{"compound": "TlRb₂SbCl₆", "space_group": "Fm3̄m, #225", "method": "PBEsol", "calculated density [g/cm³]": 3.438, "average nearest-neighbor distance [angstrom]": 2.916, "lattice parameter a [angstrom]": 11.11, "mean bond length between the Sb site and its 6 nearest neighbours [angstrom]": 2.624}
{"compound": "intermetallic Ag₂CuIn", "space_group": "P3m1, #156", "method": "r²SCAN", "V/N [Å³ per atom]": 17.5}
{"compound": "TiTaO₄ (titanium tantalum oxide)", "space_group": "Cmmm, #65", "method": "RPBE", "remark": "doubtful: it includes the strain energy of another functional's geometry", "E_form [eV atom⁻¹]": -2.63}
{"compound": "GaSr₂SbO₆", "space_group": "Fm3̄m, #225", "system": "(110) in-plane biaxial strain of -1%", "method": "RPBE", "E(ε) − E(0) [meV/atom]": 2.395, "average in-plane stress (σxx + σyy)/2 (tensile > 0) [GPa]": -3.006}
{"compound": "YGa3Al2N6", "space_group": "Cm", "method": "PET-OMAD-S (machine-learned potential)", "E_form [eV atom⁻¹]": -0.98}
{"compound": "GaAl3N4", "space_group": "Pm", "system": "Pm order with 42% unlike pairs", "method": "LDA", "remark": "doubtful: it includes the strain energy of another functional's geometry", "relative energy vs. the Pmc21 ordering with 42% heteroatomic pairs [meV/atom]": 0.771}
{"compound": "Pt₂NiGe₂ (platinum nickel germanide)", "space_group": "Amm2, #38", "system": "+1% uniaxial strain parallel to [100]", "method": "PBE", "first-shell Ge bond distance (max.) [angstrom]": 2.730, "strain averaged over the two transverse directions [%]": -0.511}
{"compound": "Cu", "space_group": "Fm3̄m, #225", "system": "under 9 GPa pressure", "method": "ADP (force field)", "V/N [Å³ per atom]": 11.1, "measured": "Cu (Fm-3m) at ambient pressure: volume 11.49 Å³/atom (180 K, diffraction)"}
{"compound": "CuAu-ordered Ga2SbAs", "space_group": "P-4m2", "method": "r²SCAN", "remark": "without LO-TO splitting", "highest optical phonon frequency at Γ [cm^-1]": 245}
{"compound": "KCo₂SnF₉ (potassium cobalt tin fluoride)", "space_group": "C2/c, #15", "method": "r²SCAN", "net magnetization [μ_B/atom]": 0.00}
{"compound": "CdZnSc₄O₈ (cadmium zinc scandium oxide)", "space_group": "F4̄3m, #216", "method": "PBEsol", "low-frequency dielectric constant": 16.7}
{"compound": "intermetallic PtAu", "space_group": "Pm3̄m, #221", "method": "PBE", "D(E) averaged from about 0.2 eV below to about 0.2 eV above EF [states/eV per atom]": 0.763, "mean Fermi speed [10⁵ m/s]": 4.193, "Voigt–Reuss–Hill shear modulus [GPa]": 29.79, "E_Hill [GPa]": 84.80, "Voigt-Reuss-Hill Poisson ratio ν_VRH": 0.423}